DFT results

When Li$_{2}$CuO$_{2}$ (C2/m, no. 12) is calculated with r2SCAN, the net magnetic moment is 0.00 μB per atom. Experiment gives Li2CuO2 (Immm) a saturation moment per atom of 0.198 μB (single crystal, in a saturating field, 1.45 K, pulsed-field magnetization to 60 T).

When NbGe (Cmcm, no. 63) is calculated with r2SCAN, the net magnetic moment is 0.00 μB per atom.